Simulation summary

| formula | space group | system | functional | remark | result | experimental value |
|---|---|---|---|---|---|---|
| ZrTaAl2 | P4/mmm | - | PET-OMAD-S (machine-learned potential) | - | heat of formation -0.30 eV atom⁻¹ | - |
| simple cubic Bi | - | - | PBEsol | - | cell volume per atom 33.5 Å^3/atom | Bi (R-3m): volume = 34.99 Å³/atom (4 K, diffraction) |
| orthorhombic CaGeO3 perovskite | - | - | LDA | - | computed VBM–CBM gap 2.58 eV | - |
| Ga-III | - | - | PBEsol | - | DOS within ~0.2 eV of E_F 0.379 states/eV per atom; Fermi velocity averaged over the Fermi surface 16.44 10⁵ m/s | - |
| NbS2 | No. 194 | - | PBE+D3(BJ) | - | DOS within ~0.2 eV of E_F 0.851 states/eV per atom; isotropically averaged Drude plasma energy 3.361 eV; unscreened plasma energy in the basal plane 3.654 eV; ω_p ∥ c 2.681 eV; (ρλ)_avg over directions 13.68 10⁻¹⁶ Ω m²; basal-plane ρλ 10.89 10⁻¹⁶ Ω m² | - |
| Pt3ScAgO8 | No. 160 | - | PBEsol | - | cell volume per atom 12.4 Å^3/atom | - |
| MoZrNb2O8 | No. 25 | - | revPBE | - | DOS within ~0.4 eV of E_F 0.834 states/eV per atom | - |
| Li3LaPSb | P3m1 | on the lattice of Li3LaPAs | GW (G₀W₀@PBE) | - | computed VBM–CBM gap 0.27 eV | - |
| HfMoSe4 | P-6m2 | at 6 GPa | LDA (VWN) | - | total density of states (TDOS) at E_F 0.244 states/eV per atom | - |
| Ca2TiMoO6 | P4/mmm | - | r²SCAN | doubtful: it includes the strain energy of another functional's geometry | heat of formation -2.99 eV atom⁻¹ | - |
| Al8Te3Se3S2 | No. 6 | - | PET-MAD-S 1.6+D3(BJ) (machine-learned potential) | - | heat of formation -0.70 eV atom⁻¹ | - |
| BAlAsSb | No. 6 | - | LAK | doubtful: it includes the strain energy of another functional's geometry | heat of formation 0.14 eV atom⁻¹ | - |
| WTaSeTe3 | P3m1 | - | PBEsol | - | DOS within ~0.2 eV of E_F 0.633 states/eV per atom | - |
| Ti3WN4 | No. 164 | - | PBE | doubtful: it includes the strain energy of another functional's geometry | heat of formation -1.16 eV atom⁻¹ | - |
| BiNiO3 | R3c | +1.6% biaxial strain in the (0001) plane, other dimensions held | revPBE | - | DOS within ~0.2 eV of E_F 0.570 states/eV per atom; ΔE vs. the undeformed cell 6.404 meV atom⁻¹; direction-averaged in-plane stress σ_ip (positive for tension) 5.051 GPa | - |
| WNbSe3Te | No. 156 | +1% [1-100] uniaxial strain | rev-vdW-DF2 | - | cell volume per atom 22.5 Å^3/atom | - |
| Cu2TiSc | No. 123 | -3.6% biaxial strain parallel to (001), zero out-of-plane strain | PBEsol | - | computed VBM–CBM gap 0.00 eV | - |
| cubic BaTiO3 | Pm-3m | - | SCAN | - | computed minimum direct band gap 2.236 eV | band gap = 3.41 eV (thermal gap from high-temperature equilibrium conductivity (above 600 C), conductivity minimum vs PO2) |
| BiSbSe3 | - | two-dimensional crystal | HSE06 | - | computed minimum direct band gap 1.507 eV | - |
| Hg3Cd2Se3Te2 | No. 160 | - | TPSS | - | computed VBM–CBM gap 0.00 eV | - |
| paraelectric NbLiO3 | No. 167 | under 5 GPa pressure | PBE | - | computed VBM–CBM gap 2.61 eV | NbLiO3 (R3c) at ambient pressure: optical gap = 3.78 eV (single crystal, indirect, non-reduced crystal, optical absorption) |
| HfZrSi2O8 | I-4m2 | -0.8% biaxial strain in the (001) plane | PBE | doubtful | harmonic average of the effective mass of holes over crystal directions 2.268 m_0 | - |
| Al2CuCo | No. 156 | - | MACE-MPA-0 (machine-learned potential) | - | bulk modulus B_0 124 GPa | - |
| InAl5N3P3 | P3m1 | - | PBE | - | lattice constant a 3.520 Å; unit cell dimension c 17.93 Å; ρ_calc 3.319 g/cm³; mean nearest-neighbor separation 2.093 Å | - |
| Be4I5Br3 | P1 | at 1.5 GPa | r2SCAN+D3(BJ) | - | first-shell Be bond distance (max.) 2.403 Å; relative change in volume ΔV/V_0 -10.74 % | - |
| wurtzite CuCl | - | +2% [1-100] uniaxial strain | PBE | - | lattice constant a 3.878 Å; unit cell dimension c 6.311 Å; ρ_calc 4.063 g/cm³; mean nearest-neighbor separation 2.348 Å; shortest Cu–neighbor distance in the first coordination shell 2.348 Å; first-shell Cu bond distance (max.) 2.368 Å | unstrained CuCl (P63mc): a = 3.91, c = 6.42 Å (high-temperature form, above 412 C); unstrained CuCl (cubic, F-43m): density = 4.14 g/cm³ (298 K) |
| ordered Cd0.75Zn0.25Se | No. 156 | - | PW91 | - | computed minimum direct band gap 0.537 eV | - |
| ordered Hf0.5Zr0.5O2 | No. 88 | biaxial ε_∥ = +3%, (001) plane | PBEsol | - | ΔE vs. the undeformed cell 33.70 meV atom⁻¹; direction-averaged in-plane stress σ_ip (positive for tension) 16.06 GPa | - |
| Cr2NF | No. 166 | - | MACE-MPA-0 (machine-learned potential) | without LO-TO splitting | top zone-centre optical mode 311 cm^-1 | - |
| Sc2BaSi2O8 | No. 147 | - | SevenNet-l3i5 (machine-learned potential) | - | frequency of the lowest Γ-point optical mode (negative values denote imaginary frequencies) 69.32 cm^-1 | - |
| MoSSe | - | two-dimensional crystal | PBEsol | - | computed minimum direct band gap 1.709 eV | - |
| SnSi4C2Ge3 | No. 8 | +2% [001] uniaxial strain | PET-OMat-S (machine-learned potential) | - | ΔE vs. the undeformed cell 3.930 meV atom⁻¹; tension-positive uniaxial stress 3.598 GPa | - |